CsCl-type RuTi was studied in BLYP, where its DOS within ~0.2 eV of EF equals 0.296 states/eV per atom and its average Fermi velocity equals 6.560 10⁵ m/s.

A neutral O vacancy (next to 1 Mo and 2 Pt) in PtMoO4 (space group Cmmm) (24-atom cell) was studied in DFT (PBEsol), where its average outward movement of the atoms coordinating the defect site equals -0.044 Å and its maximum host-atom displacement equals 0.177 Å.

Within HSE06 hybrid DFT, SnSe2 (space group P6222) is found to have a calculated energy band gap of 0.9 eV. As measured, SnSe2 (CdI2 type, P-3m1) has a band gap of 1.03 eV (single crystal, 77 K, indirect, forbidden transitions, phonon energy ignored, optical absorption edge).

AlIn2B3N6 (space group P31m) was studied in PET-MAD-S 1.6 (machine-learned potential), where its enthalpy of formation equals -0.3 eV per atom.

Within WC, LiAgTaNbO6 (space group R3) is found to have an enthalpy of formation of -2.5 eV per atom.

monoclinic BiSb3S2Te4 (010) (space group Cm) (t_film = 8.3 Å) was studied in r2SCAN+D3(BJ), where its ionisation energy equals 5.1 eV.

Within DFT (PBE), Sn on the Al site (Sn_Al) in tetragonal IrAl2 (space group P4/mmm) (sublattice concentration 1/16) is found to have an energy of substitution of 0.9 eV.

Within DFT (PBEsol), the (100) surface of CdZn4Se5 (space group I-4m2) (8.2 Å film) is found to have an ionisation energy of 5.8 eV.

monoclinic In5GaAs2P4 (space group Pm) was studied in MACE-MPA-0+D3(BJ) (machine-learned potential), where its Voigt–Reuss–Hill shear modulus equals 26.77 GPa, its VRH-averaged elastic modulus E equals 70.99 GPa, its maximum phonon frequency at Γ (simulation cell) equals 337.2 cm⁻¹ and its enthalpy of mixing ΔH_mix from the Pm end members In5GaP6 and In5GaAs6 equals 2.980 meV/atom.

Ag2Cu2Al (space group R3m) was studied in MACE-MPA-0 (machine-learned potential), where its frequency of the lowest Γ-point optical mode (negative values denote imaginary frequencies) equals 48.20 cm⁻¹.

monoclinic Ta2PdS6 (space group C2/m) was studied in PBE+D3(BJ), where its volume equals 19 Å³/atom. When it is measured, the volume is 19.25 Å³/atom (diffraction).

Within SevenNet-l3i5 (machine-learned potential), tetragonal Zn5Se4Te (space group I-4m2) is found to have an enthalpy of formation of -0.7 eV per atom.

Zn on the Cu site (Zn_Cu) in CuAu-type copper indium sulfide (sublattice concentration 1/8) was studied in DFT (PBEsol), where its calculated E_gap (HOMO-LUMO) equals 0.000 eV.

Within DFT (PBEsol), zircon-type lutetium orthovanadate (110) (space group I4_1/amd) (t_film = 9.9 Å) is found to have a calculated lowest direct bandgap of 2.673 eV. When LuVO4 (I41/amd) is measured, the optical gap is 3.76 eV (at an unstated temperature, by optical absorption, on a single crystal).

Within DFT-LDA, trigonal InGa2As2Sb (space group P3m1) is found to have a DOS within ~0.4 eV of EF of 0.045 states/eV per atom.

Within DFT-LDA, monoclinic Zn2SSe (010) (space group Cm) (t_film = 7.8 Å) (remark: doubtful: it includes the strain energy of another functional's geometry) is found to have a surface energy σ of 0.6 J/m2.